First-principles data

At the HSE level, Rb3Cd2O4 in C2/m shows a max. abs. magnetic moment per O atom (within atomic spheres) of 0.44 μ_B.

According to HSE, monoclinic FePO4 in P21/c has a max. abs. magnetic moment per Fe atom (within atomic spheres) of 3.94 μ_B and a max. abs. magnetic moment per O atom (within atomic spheres) of 0.11 μ_B. When FePO4 (Pnma) is measured, the ordered moment is 4.15 μB (for Fe, at 2 K, by neutron diffraction, on a powder).

According to HSE, MgMnP2O7 in C2 has a max. abs. magnetic moment per Mn atom (within atomic spheres) of 4.25 μ_B.

According to HSE, RbU2O6 in Imma has a max. abs. magnetic moment per U atom (within atomic spheres) of 0.88 μ_B.

According to HSE, BaTcO4 in I41/a has a max. abs. magnetic moment per Tc atom (within atomic spheres) of 0.43 μ_B.

At the HSE level, Mg3CoBr8 in R-3m shows a max. abs. magnetic moment per Co atom (within atomic spheres) of 2.69 μ_B.

At the HSE level, Rb4PaF10 in C2/m shows a max. abs. magnetic moment per F atom (within atomic spheres) of 0.48 μ_B.

According to HSE, CuZnCoF6 in C2/c has a max. abs. magnetic moment per Co atom (within atomic spheres) of 2.63 μ_B and a max. abs. magnetic moment per Cu atom (within atomic spheres) of 0.84 μ_B.

At the HSE level, YCo2GeP in I4mm shows a max. abs. magnetic moment per Co atom (within atomic spheres) of 1.01 μ_B.

At the HSE level, YZr9O20 in P1 shows a max. abs. magnetic moment per O atom (within atomic spheres) of 0.52 μ_B.

According to HSE, BaFePuO6 in P-31c has a max. abs. magnetic moment per Fe atom (within atomic spheres) of 4.01 μ_B and a max. abs. magnetic moment per Pu atom (within atomic spheres) of 1.30 μ_B.

According to HSE, Y2NiTiO6 in R3 has a max. abs. magnetic moment per Ni atom (within atomic spheres) of 1.70 μ_B.

At the HSE level, GaV2O5 in P-1 shows a max. abs. magnetic moment per V atom (within atomic spheres) of 1.51 μ_B.

At the HSE level, Mg2NiO3 in C2/m shows a max. abs. magnetic moment per Ni atom (within atomic spheres) of 1.71 μ_B.

According to HSE, Cs3CuBr5 in Ibam has a max. abs. magnetic moment per Cu atom (within atomic spheres) of 0.63 μ_B.

According to HSE, MgV2O4 in I41/a has a max. abs. magnetic moment per V atom (within atomic spheres) of 1.52 μ_B. In experiments on MgV2O4 (tetragonally distorted spinel, I-4m2), the ordered moment is 0.47 μB (for V, neutron diffraction).